Computed values

Within PBE0, petedunnite (CaZnSi₂O₆) is found to have a calculated minimum direct energy gap of 7.097 eV.
Within B3LYP+SOC, cubic gallium(III) antimonide (-0.75% (110) biaxial strain) is found to have a calculated electronic band gap of 0.40 eV. As measured, unstrained GaSb (F-43m) has a band gap of 0.8 eV (80 K, optical absorption edge).
tetragonal CuTaCo₂ (P4/mmm) was studied in GGA-PBE, where its electronic density of states near the Fermi level (within about 0.2 eV) equals 0.602 states/eV per atom, its average electron speed at the Fermi level equals 1.971 10⁵ m/s, its electron spin polarization in an energy window around EF equals -19.97 %, its max. atomic spin moment ms equals 0.169 Bohr magnetons, its intraband plasma frequency ωp (isotropic average) equals 2.882 eV and its ωp (basal plane) equals 3.071 eV.
tetragonal Zn₃S₂Te (I-4m2) was studied in SevenNet-0 (machine-learned potential), where its softest optical mode frequency at q = 0 (negative if unstable) equals 60.05 cm⁻¹.
monoclinic ZrPt₃Si₃Ge (Pm) (-1% (001) biaxial strain) was studied in PET-OMAD-S (machine-learned potential), where its atomic volume equals 15.6 Å3/atom.
Within bond-order (force field), cinnabar-type cadmium(II) telluride (P3₁21) (+3% equibiaxial strain in (10-10), other strain components zero) is found to have an elastic strain energy of 16.93 meV/atom and a mean in-plane stress (negative in compression) of 2.685 GPa.
Within GGA-PBE, YTaO4 (Cmmm) is found to have a formation energy from the elements of -3.16 eV atom⁻¹. Experiment gives YTaO4 (M' monoclinic, P2/c) a formation enthalpy of -2067 kJ/mol (powder, 298 K, oxide melt solution calorimetry with literature oxide enthalpies).
Within rev-vdW-DF2, monoclinic Sc₄Se₃Te₃ (P2/m) is found to have an atomic volume of 27.2 Å3/atom.
Within PBE+D3(BJ), hexagonal MoVS₄ (P-6m2) (+2% [1-100] uniaxial strain) is found to have an electronic density of states near the Fermi level (within about 0.2 eV) of 0.304 states/eV per atom, an electron spin polarization in an energy window around EF of -41.68 %, a max. atomic spin moment ms of 0.716 Bohr magnetons, an elastic strain energy of 3.879 meV/atom and a σ (uniaxial, tension positive) of 3.753 GPa.
Within GGA-PBEsol, orthorhombic Ti₃WSi₄ (Pmmm) is found to have a theoretical density of 6.429 g/cm³, a mean NN distance of 2.553 angstrom, an a-axis length of 3.477 angstrom, a b lattice parameter of 4.355 angstrom, a length of lattice vector c of 7.502 angstrom and an average of the 12 shortest interatomic distances from the W site of 2.741 angstrom.
Within RPBE, tetragonal WSiC₂ (P-4m2) (remark: doubtful: it includes the strain energy of another functional's geometry) is found to have a formation energy from the elements of 0.43 eV atom⁻¹.
tetragonal Hf₃SnO₈ (I-42m) was studied in MACE-MPA-0 (machine-learned potential), where its atomic volume equals 11.4 Å3/atom.